Computed values

CoZrHfAs, thin (100)-oriented layer, about 10 Å thick (on the ordered crystal's own axes), with Sb for the outermost As | HSEsol | computed energy band gap 0.0 eV
Hf2Ni4ZnIn (space group P-3m1), (10-10) surface, 7.2 Å film | HSE06 | computed energy band gap 0.0 eV
(110) YMg₃Ca₂ surface (space group P4/mmm), 10.8 Å film | HISS | computed energy band gap 0.0 eV
(112̄0) ZnRbP surface (space group P6̄m2), 12.2 Å film | HSE06 | computed energy band gap 1.9 eV
GaCuZrSe₃ (space group Cmcm) | HSE06 | computed energy band gap 1.0 eV
(100) GaRb₄I₅ surface (space group I4), 22.5 Å film | SG4 | computed energy band gap 3.2 eV
HgCdMgS₃ (space group Imm2) | MS-PBEl | computed energy band gap 1.4 eV
ordered Cs₀.₅Rb₀.₅NbN₂ (space group F4̄3m) | HSE06 | computed energy band gap 2.6 eV
K5LiSb2 (space group R-3m), (10-10) surface, 8.6 Å film | PBEsol | computed energy band gap 0.0 eV
(112̄0) GaCrTaC surface (space group P3̄m1), 6.0 Å film | HSE06 | computed energy band gap 0.0 eV
(110) GaFeV₂ surface (space group Ama2), 9.3 Å film | BEEF-vdW | computed energy band gap 0.0 eV
(010) CoFe₃Mn surface (space group Imm2), 5.2 Å film | HSE06 | computed energy band gap 0.0 eV
TaHfC₂ (space group P4/nmm) | PBEsol | computed energy band gap 0.0 eV
AlB2 (space group P6/mmm), (10-11) surface, 14.2 Å film | optB88-vdW | computed energy band gap 0.0 eV
ordered SnSe₁.₅Te₀.₅ (space group Pmn2₁) | HSE06+D3(BJ) | computed energy band gap 0.2 eV
(010) Ti₂V₂O₇ surface (space group P1̄), 15.0 Å film | r2SCAN+rVV10 | computed energy band gap 0.4 eV
B19 TiPd (space group Pmma), (100) surface, 9.1 Å film | HSE06 | computed energy band gap 0.0 eV
(110) Mg₃Ba surface (space group Fm3̄m), 5.5 Å film | vdW-DF-cx | computed energy band gap 0.0 eV
In₂Pd₄Ca, thin (100)-oriented layer, about 8 Å thick (on the ordered crystal's own axes) | HISS | computed energy band gap 0.0 eV
ordered Hf₂Mo₀.₅W₀.₅Si₂ (space group P4/m) | HSE06 | computed energy band gap 0.0 eV
(110) ZnCd₂Se₃ surface (space group Cmc2₁), 12.3 Å film | HSE06 | computed energy band gap 2.3 eV; vs experimental value: bulk ZnCd2Se3 (alloy, P63mc): band gap = 1.99 eV (295 K, photoluminescence)
Zr₂Sc₂N₃, thin (001)-oriented layer, about 11 Å thick (on the ordered crystal's own axes), with Ti for the outermost Zr | HSE06 | computed energy band gap 0.0 eV
(110) Mo₃V₅ surface (space group P4/mmm), 6.4 Å film | HISS | computed energy band gap 0.0 eV
PdRbCsSe₂ (space group Imm2) | HISS | computed energy band gap 2.1 eV
(001) Pd₂PtLa₂ surface (space group Immm), 12.1 Å film | HSEsol | computed energy band gap 0.0 eV
(100) RuSr₂KO₅ surface (space group Immm), 7.7 Å film | HSE06 (remark: not the ground state) | computed energy band gap 2.2 eV
YCoAl2 (space group Cmcm), (001) surface, 14.0 Å film | r2SCAN+rVV10+SOC | computed energy band gap 0.0 eV
Sr2UCu2S5 (space group C2/m), (010) surface, 5.9 Å film | HSE06 | computed energy band gap 1.1 eV
BaMo2O6 (space group C2/m) | HSEsol | computed energy band gap 2.6 eV
MoTa₂ZrSi₂ (space group Fmm2) | PBEsol | computed energy band gap 0.0 eV
Mg2HgZnSe4 (space group I-42m), (100) surface, 11.9 Å film | N12 | computed energy band gap 1.4 eV
(110) Pt₃RhRu₄ surface (space group P4mm), 9.5 Å film | HSE06 | computed energy band gap 0.0 eV